DFT results

We ran PET-OMat-S (machine-learned potential) on LaNaS2 (R-3m) and found that its formation energy is -1.87 eV per atom.

When Al9TiTa2 (Fmmm) is calculated with PBE, the formation energy is -0.35 eV per atom.

When PbSiCSn (Pmn2_1) is calculated with PBEsol, the formation energy is 0.24 eV per atom.

We ran PBEsol on BaSrBi (Imm2) and found that its formation energy is -0.80 eV per atom.

We ran PBEsol on Ga3InSb3As (Cm) and found that its formation energy is -0.13 eV per atom.

We ran PBE on Ga2AlBN2As2 (P3m1) and found that its formation energy is -0.18 eV per atom.

We ran MS2 on a freestanding sheet of MoSe2 and found that its formation energy is -0.69 eV per atom.

We ran PBE on Sn2Fe3Y (P-62m) and found that its formation energy is -0.13 eV per atom.

We ran LDA on beta-Si3N4 (P6_3/m) and found that its formation energy is -1.49 eV per atom. Experiment gives it a formation enthalpy of -828 kJ/mol, or -1.226 eV/atom (powder, 298.15 K, fluorine combustion calorimetry).

When a sheet of MoReTe4 is calculated with PBEsol (remark: doubtful: it includes the strain energy of another functional's geometry), the formation energy is 0.00 eV per atom.

We ran LDA on Ga5InP6 (Cm) (remark: doubtful: it includes the strain energy of another functional's geometry) and found that its formation energy is -0.34 eV per atom.

When Ni6Fe5Mn (P4/mmm) is calculated with PBEsol, the formation energy is -0.03 eV per atom.

When GaCs4PCl12 (R-3m) is calculated with PBE (remark: doubtful: it includes the strain energy of another functional's geometry), the formation energy is -1.38 eV per atom.

We ran MACE-MPA-0 (machine-learned potential) on MnZnTe2 (P-3m1) and found that its formation energy is -0.17 eV per atom.

We ran PBE on InB3Sb4 (R3m) and found that its formation energy is 0.38 eV per atom.

We ran optB88-vdW on Nb5TaN6 (C2/m) (remark: doubtful: it includes the strain energy of another functional's geometry) and found that its formation energy is -1.25 eV per atom.

When Zr3SrBa2O9 (Cmmm) is calculated with LDA (remark: doubtful: it includes the strain energy of another functional's geometry), the formation energy is -3.78 eV per atom.

We ran r2SCAN on SnNi4Si3 (R3) and found that its formation energy is -0.18 eV per atom.

We ran RPBE on Ga13Ge2 (R-3m) and found that its formation energy is 0.05 eV per atom.

When TiGe2O6 (C2) is calculated with r2SCAN, the formation energy is -2.23 eV per atom.

We ran PBE on DyMo2Co10 (Immm) and found that its formation energy is -0.04 eV per atom.

When Ge9Si (I-4m2) is calculated with PET-OMat-S (machine-learned potential), the formation energy is 0.01 eV per atom.

When Zr3NbSi4 (Pmmm) is calculated with PBE, the formation energy is -0.49 eV per atom.

When NiCo2Si6 (P-3m1) is calculated with PBEsol, the formation energy is -0.55 eV per atom.

When Ge2SSe (R-3m) is calculated with PBE, the formation energy is -0.22 eV per atom.

When InCr2LiF8 (I422) (ferromagnetic configuration) is calculated with revPBE (remark: doubtful: it includes the strain energy of another functional's geometry), the formation energy is -2.30 eV per atom.

When Al3PAsSb (P3m1) is calculated with PBEsol+D3(BJ), the formation energy is -0.25 eV per atom.

We ran PET-OMat-S+D3(BJ) (machine-learned potential) on Cd3PbSe4 (Cm) and found that its formation energy is -0.48 eV per atom.

We ran PBE on Al4CoLa (Pmma) and found that its formation energy is -0.52 eV per atom.

When Y2TaNbO8 (Immm) is calculated with MACE-MPA-0 (machine-learned potential), the formation energy is -3.23 eV per atom.

We ran PBEsol on Co4TaScLi2 (R-3m) (remark: doubtful: it includes the strain energy of another functional's geometry) and found that its formation energy is 0.04 eV per atom.

We ran PET-OMAD-S (machine-learned potential) on V4TaSi3 (I4/mcm) and found that its formation energy is -0.55 eV per atom.